## MnP-type PdGe in Pnma
r2SCAN results
lattice constant a: 5.797 Å
lattice constant b: 3.544 Å
lattice constant c: 6.282 Å
density: 9.215 g/cm³
mean distance to the nearest neighbour: 2.495 Å
mean distance from Pd to its 10 nearest neighbours: 2.743 Å
experiment: a = 5.782, b = 3.481, c = 6.259 Å (diffraction, on the paper's own axes)